Computed values

r2SCAN meta-GGA predicts that Ho5Pd2In4 intermetallic (space group Pbam, no. 55) has an orbital-resolved DOS at E_F for Ho 5d (eV⁻¹ per Ho atom) of 0.78, an orbital-resolved DOS at E_F for Pd 4d (eV⁻¹ per Pd atom) of 0.11, an orbital-resolved DOS at E_F for In 5s (eV⁻¹ per In atom) of 0.031 and an orbital-resolved DOS at E_F for In 5p (eV⁻¹ per In atom) of 0.37.
r2SCAN+rVV10 gives barium silver gold iodide (Ba4AgAuI2) (space group P2/m, no. 10) a lightness in the CIE L*a*b* color space of 52, an a* value of 14, a yellowness (b*) of 9 and a chroma (C*_ab) of 17.
r2SCAN meta-GGA gives AgInGa6 intermetallic (space group Pmm2, no. 25) a lightness in the CIE L*a*b* color space of 93, an a* value of -1, a yellowness (b*) of 0.00 and a chroma (C*_ab) of 1.
r2SCAN+rVV10 gives sodium cerium uranium telluride (Na2CeUTe4) (space group P2/m, no. 10) a ΔE to next VB (same spin) of 0.00 eV.
r2SCAN shifted to the HSE06 gap gives monoclinic Y2O3 (space group C2/m) an index of refraction at 589 nm along a principal axis tilted 12° from a of 1.95, a refractive index at 589 nm at 22° to the c axis of 1.99 and an index of refraction along b at a wavelength of 589 nm of 1.99. In experiments on it, the refractive index is 1.97 (B-type, at 589 nm, only one index listed).
r2SCAN meta-GGA gives hafnium zirconium aluminum antimonide (Hf3Zr3AlSb2) (space group P-62m, no. 189) a ⟨V_Bader⟩(Hf) of 19.8 Å3, a ⟨V_Bader⟩(Zr) of 17.6 Å3, a ⟨V_Bader⟩(Al) of 21.9 Å3 and a ⟨V_Bader⟩(Sb) of 31.2 Å3.
r2SCAN meta-GGA gives hafnium zirconium arsenide (HfZrAs) (space group P-62m, no. 189) an interband imaginary permittivity ε″ at 0.5 eV of 53, an interband imaginary permittivity ε″ at 0.75 eV of 34, an interband imaginary permittivity ε″ at 1 eV of 35, an interband imaginary permittivity ε″ at 1.25 eV of 28, an interband imaginary permittivity ε″ at 1.5 eV of 35 and an interband imaginary permittivity ε″ at 2 eV of 34.
r2SCAN+rVV10 gives Zr4CTe5 (space group C2/m, no. 12) a stiffness coefficient c11 of 104 GPa, a stiffness coefficient c12 of 21.0 GPa, a stiffness coefficient c13 of 24.6 GPa, a stiffness coefficient c22 of 118 GPa, a stiffness coefficient c23 of 47.8 GPa and a stiffness coefficient c33 of 120 GPa.
r2SCAN+rVV10 gives C28H18Br4CuF2N2O2 (space group C2, no. 5) a m_h at 9° to [100] of 18 m₀.
r2SCAN meta-GGA predicts that potassium sodium rhodium oxide (KNaRhO3) (space group C2/m, no. 12) has a net magnetization of 0.16 T and a spin polarization at the Fermi level of -100 %.
r2SCAN+rVV10 shifted to the HSE06 gap predicts that C17H13N3OS (space group P21/m, no. 11) has a n_∞ of 1.92, an ion-clamped dielectric constant of 3.68, a n at 589 nm of 2.05, an optical anisotropy Δn in the long-wavelength limit of 0.549, a Δn at 589 nm of 0.726 and a direct-transition absorption onset at α = 1 × 10⁴ cm⁻¹ of 2.72 eV.
r2SCAN meta-GGA gives Ti3Ta3Sb2 (space group R32) a ⟨V_Bader⟩(Ti) of 11.4 Å3, a ⟨V_Bader⟩(Ta) of 19.7 Å3 and a ⟨V_Bader⟩(Sb) of 25.0 Å3.
r2SCAN meta-GGA gives strontium iridium silicide (SrIr2Si2) (space group Fddd, no. 70) a lightness in the CIE L*a*b* color space of 64, an a* value of 6, a yellowness (b*) of -3 and a chroma (C*_ab) of 6.
r2SCAN+U predicts that vanadium oxide (VO2) (space group C2/m, no. 12) has a fractional change in magnetic moment per fractional change in volume of 0.47 and a bulk modulus −V(∂P/∂V) of 155 GPa. In experiments on VO2 (monoclinic M1, P21/c), the bulk modulus is 194 GPa (single crystal, 300 K, single-crystal XRD equation of state).
r2SCAN meta-GGA gives YLaBC2 (space group I4mm, no. 107) a cell volume per atom of 15.9 A^3/atom.
r2SCAN meta-GGA predicts that calcium niobium germanide (Ca2Nb3Ge4) (space group P21/c, no. 14) has an average net Bader charge per Ca atom of 1.30 e, an average net Bader charge per Nb atom of 0.80 e and an average net Bader charge per Ge atom of -1.25 e.
r2SCAN+U+rVV10 predicts that cesium potassium copper chloride (CsKCuCl4) (space group P21/m, no. 11) has an enthalpy of formation of -1.62 eV/atom.
r2SCAN+rVV10 predicts that cesium lanthanum iodide (Cs3LaI6) (space group P42/m, no. 84) has a bulk modulus −V(∂P/∂V) of 12.8 GPa.
r2SCAN meta-GGA predicts that hafnium titanium nitride (Hf2TiN3) (space group Immm, no. 71) has a V_zz(Hf) of -1.73 ×10²¹ V/m², a η_Q(Hf) of 0.08, a Hf quadrupolar coupling magnitude of 141 MHz, a max. NQR freq. (Hf) of 30.3 MHz, a V_zz(Ti) of -1.28 ×10²¹ V/m² and a η_Q(Ti) of 0.05.
r2SCAN meta-GGA gives RuBiSbO6 (space group P-31c, no. 163) a Sb 5s electron count per atom (filled states) of 0.7, an occupied Sb 5s band centre relative to the VBM of -9.26 eV, a Sb 5p electron count per atom (filled states) of 1.0, an occupied Sb 5p band centre relative to the VBM of -6.46 eV, an O 2p electron count per atom (filled states) of 5.0 and an occupied O 2p band centre relative to the VBM of -4.51 eV.
HSE06 hybrid DFT predicts that Na2PdO3 (space group C2/m) has a computed energy band gap of 2.75 eV.
r2SCAN+rVV10 predicts that C14H14MnN10 (space group P21/c, no. 14) has a largest spin magnetic moment in an atom-centered sphere of 4.07 μB, a mean spin-splitting energy over the uppermost 1 eV of the occupied bands of 0.011 eV, an average spin splitting within 1 eV above the conduction band minimum of 0.025 eV and an energy difference E_non-AM − E_AM between the most stable non-altermagnetic and altermagnetic orders of -0.2 meV per magnetic atom.
r2SCAN+rVV10 gives C11H10AuCl4N (space group P-1) an energy separation between the two highest valence bands of 0.33 eV.
r2SCAN meta-GGA predicts that Rh3Te2 (space group Cmcm) has a lightness in the CIE L*a*b* color space of 78, an a* value of 2, a yellowness (b*) of -2 and a chroma (C*_ab) of 3.